Computed values

Crystal  Symmetry  Case  observed  Functional  Result
CuZnO2  P-4m2  +3% biaxial strain in the (001) plane  -  DFT (LDA)  unit cell dimension a 3.267 Å; length of lattice vector c 8.304 Å; mass per unit volume 6.029 g/cc; average distance from each atom to its closest neighbor 1.929 Å; shortest O–neighbor distance in the first coordination shell 1.903 Å; first-shell O bond distance (max.) 1.959 Å
Ga4PAs3  Cm  -  -  DFT-r2SCAN  unit cell dimension a 14.73 Å; cell parameter along the b axis 3.956 Å; length of lattice vector c 6.848 Å; mass per unit volume 5.024 g/cc; average distance from each atom to its closest neighbor 2.410 Å; β (conventional cell) 117.7 °
MnCoPdNi  Pmm2  +1% isotropic strain within the (010) plane  -  DFT-PBEsol  unit cell dimension a 2.656 Å; cell parameter along the b axis 3.519 Å; length of lattice vector c 5.251 Å; mass per unit volume 9.441 g/cc; average distance from each atom to its closest neighbor 2.468 Å; shortest Mn–neighbor distance in the first coordination shell 2.422 Å
nickel orthosilicate spinel  -  spin-paired calculation  Ni2SiO4 (Fd-3m): a = 8.044 Å (single crystal, 296 K, single-crystal X-ray diffraction at 23 C); Ni2SiO4 (spinel, Fd-3m): density 5.346 g/cm³ (from X-ray cell)  DFT-PBE  unit cell dimension a 8.104 Å; mass per unit volume 5.229 g/cc; average distance from each atom to its closest neighbor 1.789 Å
Eu2Mg7Pr2Ge6  C2/m  -  -  PBE+U  unit cell dimension a 16.83 Å; cell parameter along the b axis 4.490 Å; length of lattice vector c 12.56 Å; β (conventional cell) 121.5 °
ZrTiN2O  Cm  -  -  DFT-PBEsol  unit cell dimension a 13.12 Å; cell parameter along the b axis 3.178 Å; length of lattice vector c 7.979 Å; mass per unit volume 5.614 g/cc; average distance from each atom to its closest neighbor 2.031 Å; β (conventional cell) 102.3 °
hexagonal lanthana  P-3m1  at 3 GPa  La2O3 (P-3m1) at ambient pressure: a = 3.93, c = 6.139 Å (powder X-ray diffraction), density 6.51 g/cm³ (theoretical full density)  DFT-PBEsol  unit cell dimension a 3.889 Å; length of lattice vector c 5.939 Å; mass per unit volume 6.956 g/cc; average distance from each atom to its closest neighbor 2.404 Å; shortest La–neighbor distance in the first coordination shell 2.337 Å; first-shell La bond distance (max.) 2.670 Å
ZrS2 (zirconium disulfide)  P-3m1  -  a = 3.66, c = 5.85 Å (C6 (CdI2 type), 298 K), density 3.87 g/cm³ (C6 (CdI2 type), 298 K)  PBE+D3(BJ)  unit cell dimension a 3.634 Å; length of lattice vector c 5.717 Å; mass per unit volume 3.946 g/cc; average distance from each atom to its closest neighbor 2.557 Å; shortest Zr–neighbor distance in the first coordination shell 2.557 Å; first-shell Zr bond distance (max.) 2.557 Å
Co4InBi  P-6m2  -  -  DFT-PBEsol  unit cell dimension a 4.318 Å; length of lattice vector c 5.199 Å; mass per unit volume 11.07 g/cc; average distance from each atom to its closest neighbor 2.472 Å; shortest Co–neighbor distance in the first coordination shell 2.432 Å; first-shell Co bond distance (max.) 2.851 Å
Cd2Hg2S3Se  R3m  -  -  DFT-PBE  unit cell dimension a 4.264 Å; length of lattice vector c 41.70 Å; mass per unit volume 6.080 g/cc; average distance from each atom to its closest neighbor 2.589 Å
Ag4CuInSn2  Pm  -2% isotropic strain within the (010) plane  -  DFT-r2SCAN  unit cell dimension a 5.713 Å; cell parameter along the b axis 4.660 Å; length of lattice vector c 5.760 Å; mass per unit volume 9.174 g/cc; average distance from each atom to its closest neighbor 2.775 Å; shortest Cu–neighbor distance in the first coordination shell 2.684 Å
rocksalt europium(II) sulfide  Fm-3m  uniaxial strain ε = -0.8% along [111]  unstrained EuS (cubic, Fm-3m): density 5.75 g/cm³; unstrained EuS (rock salt, Fm-3m): a = 5.969 Å  DFT-PBE  unit cell dimension a 5.828 Å; mass per unit volume 6.175 g/cc; average distance from each atom to its closest neighbor 2.914 Å; shortest Eu–neighbor distance in the first coordination shell 2.914 Å; first-shell Eu bond distance (max.) 2.914 Å; average transverse strain 0.217 %
2H-WSSe  -  +2% isotropic strain within the (0001) plane  -  PBE+D3(BJ)  unit cell dimension a 3.279 Å; length of lattice vector c 12.35 Å; mass per unit volume 8.512 g/cc; average distance from each atom to its closest neighbor 2.465 Å; shortest S–neighbor distance in the first coordination shell 2.426 Å; first-shell S bond distance (max.) 2.426 Å
In2PAs  R3m  -1.2% biaxial strain in the (11-20) plane  -  DFT-PBE  unit cell dimension a 4.265 Å; length of lattice vector c 20.80 Å; mass per unit volume 5.051 g/cc; average distance from each atom to its closest neighbor 2.588 Å; shortest In–neighbor distance in the first coordination shell 2.565 Å; first-shell In bond distance (max.) 2.654 Å
Ge2SeTe  P4/mmm  at 0.5 GPa  -  DFT-r2SCAN  unit cell dimension a 4.094 Å; length of lattice vector c 5.791 Å; mass per unit volume 6.020 g/cc; average distance from each atom to its closest neighbor 2.895 Å; shortest Te–neighbor distance in the first coordination shell 2.895 Å; first-shell Te bond distance (max.) 2.895 Å
Sc2In3AlN6  Pm  uniaxial strain ε = +1% along [100]  -  DFT-r2SCAN  unit cell dimension a 5.575 Å; cell parameter along the b axis 3.198 Å; length of lattice vector c 7.833 Å; mass per unit volume 6.484 g/cc; average distance from each atom to its closest neighbor 2.221 Å; shortest N–neighbor distance in the first coordination shell 2.143 Å
CuGe3Te4  Cmmm  uniaxial strain ε = +0.8% along [001]  -  DFT-PBE  unit cell dimension a 8.228 Å; cell parameter along the b axis 11.73 Å; length of lattice vector c 4.184 Å; mass per unit volume 6.513 g/cc; average distance from each atom to its closest neighbor 2.895 Å; shortest Ge–neighbor distance in the first coordination shell 2.935 Å
Pb2SeTe  C2/m  ordered, space group R-3m  -  DFT-PBEsol  unit cell dimension a 23.04 Å; cell parameter along the b axis 4.435 Å; length of lattice vector c 7.678 Å; mass per unit volume 8.363 g/cc; average distance from each atom to its closest neighbor 3.102 Å
MgSnO2  P4mm  at 2 GPa  -  r²SCAN+D3(BJ)  unit cell dimension a 3.790 Å; length of lattice vector c 4.449 Å; mass per unit volume 4.548 g/cc; average distance from each atom to its closest neighbor 2.028 Å; mean distance between the magnesium site and the 4 closest atoms 1.979 Å
SnGe6Si  P3m1  uniaxial strain ε = +3% along [0001]  -  DFT-PBEsol  unit cell dimension a 4.041 Å; length of lattice vector c 13.74 Å; mass per unit volume 4.980 g/cc; average distance from each atom to its closest neighbor 2.488 Å; shortest Ge–neighbor distance in the first coordination shell 2.463 Å; first-shell Ge bond distance (max.) 2.580 Å
SrAl4  I4/mmm  -  a = 4.45 Å (D1_3), density 2.948 g/cm³ (X-ray density)  DFT-PBEsol  unit cell dimension a 4.413 Å; length of lattice vector c 11.20 Å; mass per unit volume 2.979 g/cc; average distance from each atom to its closest neighbor 2.780 Å; shortest Al–neighbor distance in the first coordination shell 2.592 Å; first-shell Al bond distance (max.) 2.670 Å
NaInO2 (sodium indate)  R-3m  -  a = 3.235, c = 16.35 Å (CsCl2I type)  DFT-PBEsol  unit cell dimension a 3.245 Å; length of lattice vector c 16.39 Å; mass per unit volume 5.659 g/cc; average distance from each atom to its closest neighbor 2.267 Å; shortest In–neighbor distance in the first coordination shell 2.210 Å; first-shell In bond distance (max.) 2.210 Å
WMoO6  P4/n  -  -  DFT-PBE  unit cell dimension a 5.280 Å; length of lattice vector c 8.154 Å; mass per unit volume 5.491 g/cc; average distance from each atom to its closest neighbor 1.821 Å
Ta5Nb2Ru7  P4/mmm  -  -  DFT-PBEsol  unit cell dimension a 3.022 Å; length of lattice vector c 23.85 Å; mass per unit volume 13.71 g/cc; average distance from each atom to its closest neighbor 2.694 Å; shortest Ta–neighbor distance in the first coordination shell 2.645 Å; first-shell Ta bond distance (max.) 3.420 Å